At the HSE06 level, ZnMoO4 (zinc molybdenum oxide) (P2/c, #13) shows a computed bandgap energy of 3.7 eV. When ZnMoO4 (P2/c) is measured, the optical gap is 3.17 eV (at an unstated temperature, by optical absorption, on a powder of microcrystals).
At the HSE06 level, Mg2SbAs3 (Cmc21, #36) (at 2 GPa) shows a computed Eg (direct) of 1.504 eV.
According to PBEsol, HCoOCl (P63mc, #186) (spins parallel) (remark: doubtful) has a unit-cell edge length a of 3.277 Å and a unit-cell edge length c of 10.28 Å.
According to r2SCAN, Zr2PdCu (P4/mmm) (+2% uniaxial strain along [110]) has a DOS near EF (about ±0.2 eV) of 1.038 states/eV per atom, a mean Fermi velocity ⟨vF⟩ of 3.424 10⁵ m/s, an E_strained − E_unstrained of 1.901 meV/atom and an axial stress under uniaxial loading (tensile positive) of 1.626 GPa.
At the PET-MAD-S 1.6 (machine-learned potential) level, Ta2Mo2CN3 (P3m1) (+1% uniaxial strain along [0001]) shows a volume per atom of 11 Å³/atom.
According to r2SCAN, CsEuTe2 (P63/mmc) (+2.4% uniaxial strain along [0001], other dimensions held) has a total magnetic moment per atom of 1.5 Bohr magnetons per atom.
According to r2SCAN, BiAgPdBaSb (Pma2, #28) (at 1.5 GPa) has a volume per atom of 26 Å³/atom.
At the r2SCAN level, Al3Ru7 (C2/m, #12) (at 8 GPa) shows a DOS near EF (about ±0.2 eV) of 0.686 states/eV per atom.